## cristobalite-type boron phosphate (I-4), gap: HSE06, wavelength: 589, thickness: 500
r2SCAN with independent particles and HSE06's gap results
spread of the onset of absorption between polarisations: 0.03 eV
absorption coefficient at 589 nm: 0.00 per μm
electronic permittivity by independent particles: 2.48
Abbe number: 103.4
observed: electronic permittivity = 2.7 (tetragonal I-4, single crystal, in the basal plane, 300 K, FTIR reflectivity)

## germanium disulfide (P42/nmc), gap: HSE06, wavelength: 589, thickness: 500
r2SCAN with independent particles and HSE06's gap results
spread of the onset of absorption between polarisations: 0.54 eV
absorption coefficient at 589 nm: 0.00 per μm
limiting solar efficiency of a film 500 nm thick: 8.8 %
electronic permittivity by independent particles: 5.46